First-principles data

Compound  Symmetry  experiment  Functional  V/N [Å³/atom]
Er₃Al₅O₁₂ garnet  -  volume 10.78 Å³/atom (293 K, diffraction)  r2SCAN  10.6
Na2TlTbCl6  R3  -  r2SCAN+rVV10  27.7
CoPd₂Al₂  No. 65  -  r2SCAN  13.6
γ-lithium iodate  -  volume 14.56 Å³/atom (diffraction)  r2SCAN  14.2
PbV2(P2O7)2  P-1  volume 12.33 Å³/atom (diffraction)  r2SCAN+U  12.4
C2H5KN3O3PS2  P-1  -  r2SCAN+rVV10  12.9
Rb₃LiS₂  No. 72  -  r2SCAN+rVV10  30.0
La₄ZrP₅  No. 79  -  r2SCAN+rVV10  25.5
ZnSnBiSb  No. 160  -  r2SCAN+rVV10  32.5
ScNbCo  No. 12  -  r2SCAN  17.1
HgNpSnBr₆  No. 149  -  r2SCAN+rVV10  38.8
FeTaTe₅  No. 63  -  r2SCAN+rVV10  27.0